{"compound": "hexagonal Gd2O3", "space_group": "P-3m1", "system": "(0001) surface, 17.5 Å film", "method": "DFT-PBEsol", "ionisation energy [eV]": 5.85}
{"compound": "Au2In3Sn", "space_group": "R3m", "method": "DFT-PBEsol", "unit-cell edge length a [Å]": 4.639, "lattice parameter c [Å]": 22.85, "density [g/cm^3]": 10.03, "⟨d_NN⟩ [Å]": 2.832, "shortest nearest-neighbor distance [Å]": 2.819}
{"compound": "Y₂CSe", "space_group": "#166", "system": "(112̄0) surface plane, 7.4-Å-thick slab", "method": "DFT-PBEsol", "⟨d_NN⟩ [Å]": 2.424, "height difference between the highest and lowest nuclei in the film [Å]": 6.165, "shortest nearest-neighbor distance [Å]": 2.263}
{"compound": "Sn", "space_group": "#64", "system": "Pb(Sn) defect (11-fold site), with 12.5% lead", "method": "DFT-PBE", "unit-cell edge length a [Å]": 10.63, "cell parameter along the b axis [Å]": 6.604, "lattice parameter c [Å]": 6.513, "average distance from the impurity site to the 11 nearest atoms [Å]": 3.429, "ΔV_atom/V_atom [%]": 2.167}
{"compound": "Co2Cu", "space_group": "P-3m1", "method": "DFT (LDA)", "density of electronic states g(E) within roughly 0.4 eV on either side of the Fermi level [states/eV per atom]": 1.007, "spin polarization near the Fermi level [%]": -42.86, "largest atomic spin magnetic moment [Bohr magnetons]": 1.542}
{"compound": "orthorhombic ZnCl₂", "system": "(100) surface plane, 6.4-Å-thick slab", "method": "DFT-PBEsol", "EA [eV]": 3.04}
{"compound": "GeSiCSn", "space_group": "#156", "system": "(112̄0) surface plane, 3.7-Å-thick slab", "method": "DFT-PBE", "EA [eV]": 3.98}
{"compound": "molybdenum rhenium sulfide MoReS₄", "space_group": "#6", "method": "rev-vdW-DF2", "cell volume per atom [Å^3/atom]": 17.6}
{"compound": "chalcopyrite MgSiN₂", "lab value": "MgSiN2 (Pna21): smallest direct gap 6.35 eV (film, optical transmittance)", "method": "HSE06@PBE", "calculated smallest valence-to-conduction band gap at the same k-point [eV]": 4.975}
{"compound": "WSBr", "space_group": "F-43m", "system": "Re substituting for W, 1 in 8", "method": "DFT-PBE", "energy of substitution [eV]": 1.05}
{"compound": "PtSSe", "space_group": "#11", "method": "rev-vdW-DF2", "remark": "doubtful: it includes the strain energy of another functional's geometry", "heat of formation [eV/atom]": -0.41}
{"compound": "zinc blende BeTe", "lab value": "band gap 2.8 eV (zinc blende, 300 K, indirect, optical reflection)", "method": "HSE06@PBE", "calculated electronic band gap [eV]": 2.56}
{"compound": "niobium molybdenum selenide NbMoSe₄", "space_group": "#187", "system": "neutral Nbᵢ defect, calculated in a cell of 24 atoms", "method": "PBE+D3(BJ)", "remark": "doubtful", "density of electronic states g(E) within roughly 0.4 eV on either side of the Fermi level [states/eV per atom]": 0.308}
{"compound": "Hf2ZrS5Se", "space_group": "Cm", "system": "sheet, 2 layers", "method": "DFT-PBE", "remark": "doubtful", "ionisation energy [eV]": 6.27}
{"compound": "hafnium zirconium nitride HfZr₂N₃", "space_group": "#139", "system": "(001) surface plane, 20.6-Å-thick slab", "method": "WC", "remark": "doubtful: it includes the strain energy of another functional's geometry", "E_surf [J/m^2]": 1.67}
{"compound": "TaWSi₂C₄", "space_group": "#156", "system": "neutral Cuᵢ defect, calculated in a cell of 32 atoms", "method": "DFT-PBE", "density of electronic states g(E) within roughly 0.4 eV on either side of the Fermi level [states/eV per atom]": 0.326}
{"compound": "Nb-W compound Nb₂W₃", "space_group": "#139", "system": "neutral V(W) defect (next to 4 Nb and 4 W), calculated in a cell of 25 atoms", "method": "DFT-PBEsol", "density of electronic states g(E) within roughly 0.4 eV on either side of the Fermi level [states/eV per atom]": 0.669}
{"compound": "TiCoGe", "space_group": "P31m", "method": "DFT (LDA)", "magnetization M [μB per atom]": 0.00}
{"compound": "PtPdSi2", "space_group": "P21/m", "system": "neutral Pd vacancy, 32-atom cell, from the pure elements", "method": "DFT-PBEsol", "formation energy E_f [eV]": 1.85}
{"compound": "Si₅C₃", "space_group": "#215", "system": "neutral Si(C) defect, calculated in a cell of 32 atoms", "method": "DFT-HSE06", "calculated electronic gap between occupied and empty levels [eV]": 0.000}
{"compound": "aluminum arsenide AlAs", "system": "(110) surface plane, 4.1-Å-thick slab", "lab value": "bulk AlAs (zincblende, F-43m): band gap 2.23 eV (0 K)", "method": "HSE06@PBE", "calculated electronic band gap [eV]": 2.66}
{"compound": "ordered Ga₀.₅Al₀.₅As₀.₂₅Sb₀.₇₅", "space_group": "#8", "method": "DFT-PBEsol", "cell volume per atom [Å^3/atom]": 27.2}
{"compound": "Mn3FeTe4", "space_group": "P-3m1", "method": "SevenNet-0 (machine-learned potential)", "C44 [GPa]": 24.08}
{"compound": "ordered SrZr₀.₅Ti₀.₅O₃", "space_group": "#87", "method": "DFT-PBEsol", "calculated electronic band gap [eV]": 2.58}
{"compound": "GaIn2N3", "space_group": "P-3m1", "method": "DFT-PBEsol", "unit-cell edge length a [Å]": 3.189, "lattice parameter c [Å]": 7.842, "density [g/cm^3]": 8.206, "⟨d_NN⟩ [Å]": 2.234, "average distance between Ga and its 6 nearest neighbours [Å]": 2.176}
{"compound": "hafnium oxide HfO₂", "space_group": "#137", "system": "(100) surface plane, 10.8-Å-thick slab", "lab value": "HfO2 (phase not stated): band gap 5.6 eV (approximate, gate dielectric)", "method": "DFT-r2SCAN", "calculated electronic band gap [eV]": 4.37}
{"compound": "Fe-Co-Ni compound FeCoNi", "space_group": "#107", "system": "(110) surface plane, 6.9-Å-thick slab", "method": "DFT-PBEsol", "density of electronic states g(E) within roughly 0.2 eV on either side of the Fermi level [states/eV per atom]": 1.151, "spin polarization near the Fermi level [%]": -71.13, "largest atomic spin magnetic moment [Bohr magnetons]": 2.885}
{"compound": "calcium zinc antimonide CaZn₂Sb₂", "system": "film with its surfaces parallel to the (101̄1) planes, around 14 Å in thickness", "method": "vdW-DF-cx", "ionisation energy [eV]": 3.91}
{"compound": "ordered In₀.₅Al₀.₅P₀.₅As₀.₅", "space_group": "#156", "system": "Zn(Al) defect (site 1 of 3), 1/9 substitution", "method": "DFT-r2SCAN", "energy of substitution [eV]": 1.28}
{"compound": "sodium cadmium bromide Na₆CdBr₈", "space_group": "#225", "method": "r2SCAN+D3(BJ)", "remark": "doubtful: it includes the strain energy of another functional's geometry", "heat of formation [eV/atom]": -1.82}
{"compound": "nickel platinum telluride NiPtTe₄", "space_group": "#12", "method": "PBE+D3(BJ)", "cell volume per atom [Å^3/atom]": 23.0}
{"compound": "Rb₅H₄Cl", "space_group": "#139", "system": "(001) surface plane, 9.3-Å-thick slab", "method": "HSE06@PBE", "ionisation energy [eV]": 4.27}